Simulation summary

tetragonal CoLaPtSi2 (#129), without spin polarization by DFT-PBEsol → density of electronic states g(E) within roughly 0.2 eV on either side of the Fermi level 0.704 states/eV per atom, energy difference ΔE relative to the calculation started from ferromagnetic (FM) order 20.14 meV per Co atom
Heusler LuNi2Sn (#225), at the lattice parameters of UNi2Sn by DFT (LDA) → net magnetization 0.00 μ_B/atom
ZnMn2TiO6 (R3), +1.5% biaxial strain in the (0001) plane, other dimensions held by DFT-r2SCAN (remark: doubtful) → reciprocal of the direction-averaged inverse hole effective mass 3.684 m0
tetragonal Ag2Au5Fe (#139) by DFT-PBEsol → density of electronic states g(E) within roughly 0.2 eV on either side of the Fermi level 0.707 states/eV per atom, electron spin polarization in an energy window around EF -61.01 %, largest local magnetic moment (spin contribution) 3.088 Bohr magnetons, MAE (positive for easy axis) -0.009 meV atom⁻¹, magneto-crystalline anisotropy energy (MAE) per volume (positive values favour an easy axis) -0.088 MJ/m³, element-resolved orbital moment for the most magnetic element 0.028 Bohr magnetons
cubic FeRu7 (#225) by DFT-r2SCAN → net magnetization 0.26 μ_B/atom
orthorhombic MoO5Ta (#51) by DFT-HSE06 (remark: doubtful: it includes the strain energy of another functional's geometry) → E_form -2.26 eV/atom
Ta2Nb3Te4 (Cm) by DFT-PBEsol → a-axis lattice constant 14.48 Å, b-axis length 3.634 Å, cell length c 10.24 Å, calculated density 10.03 g cm⁻³, average nearest-neighbor distance 2.777 Å, β angle of the conventional unit cell 135.0 deg
tetragonal C2CaFe2 (#139), at a pressure of 2 GPa by PBEsol+DMFT → largest screened d-shell local moment in the paramagnetic phase 0.178 Bohr magnetons, largest equal-time local magnetic moment of any d shell 1.682 Bohr magnetons, mass enhancement m*/m 1.279
Mg2PN3 (Cmce) by DFT-r2SCAN → V/N 10.1 Å³/atom; vs measured: Mg2PN3 (Cmc21): volume = 10.87 Å³/atom (diffraction)
tetragonal Ag3Pt4Sn (#139), biaxial ε∥ = -2.4%, (110) plane by SG4 → V/N 15.7 Å³/atom
SrLa2Se2F4 (I4/mmm) by PBEsol+D3 → computed minimum direct band gap 1.404 eV
monoclinic As4CaIn2Sr2 (#12) by DFT-PBEsol → V/N 26.5 Å³/atom
monoclinic AlGaMgS3Se (#9) by r2SCAN0 → computed bandgap 3.37 eV
wurtzite InP (P63mc) by PET-OMat-S+D3(BJ) (machine-learned potential) → lowest zone-center optical phonon frequency (negative if imaginary) 49.64 cm^-1
hexagonal CeGeZn (#194) by DFT-r2SCAN → computed bandgap 0.00 eV
orthorhombic Nb3Pt8Ta (#71) by DFT-HSE06 → computed bandgap 0.00 eV
tetragonal GdMnSi (#129), biaxial ε∥ = +0.5%, (100) plane by DFT-PBEsol → cell length c 7.091 Å, calculated density 7.380 g cm⁻³, average nearest-neighbor distance 2.568 Å, shortest Si–neighbor distance in the first coordination shell 2.393 Å, longest Si–neighbour distance in the first coordination sphere 2.399 Å, relative change in the (100) interplanar spacing -0.478 %; vs measured: unstrained GdMnSi (P4/nmm): a = 4.009, c = 7.183 Å (powder X-ray diffraction)
tetragonal NdPd2Sn2 (#139), uniaxially strained by -3% along [100], zero transverse strain by DFT-HSE06 → computed bandgap 0.00 eV
tetragonal InLa2Pt4Si3 (#115), biaxial ε∥ = +1%, (001) plane by DFT-PBEsol → density of electronic states g(E) within roughly 0.2 eV on either side of the Fermi level 0.506 states/eV per atom, strain energy per atom 1.877 meV atom⁻¹, average of the two in-plane principal stresses (tension taken as positive) 1.492 GPa
Pb3SeTe2 (I4/mmm) by MGGAC → onset energy of strong light absorption (abs. coeff. 10/μm) 1.768 eV, reflectivity at 589 nm 50.87 %, real part of the complex refractive index at 589 nm 5.642, imaginary part of the refractive index at 589 nm 1.350, real part of the complex refractive index at 193 nm 1.365, imaginary part of the refractive index at 193 nm 1.389
monoclinic C2H4P4 (#9) by r2SCAN+D3(BJ) → E_form 0.10 eV/atom
tetragonal C9Si2Sn (#115), +2.4% axial strain in the [110] direction by DFT-PBEsol → V/N 8.7 Å³/atom
orthorhombic Ba2CdS3 (#62) by DFT-r2SCAN → reciprocal of the direction-averaged inverse hole effective mass 0.782 m0
Ca2LaNbO6 (P21/c), -1% uniaxial strain along [001] by DFT-HSE06 → computed bandgap 4.82 eV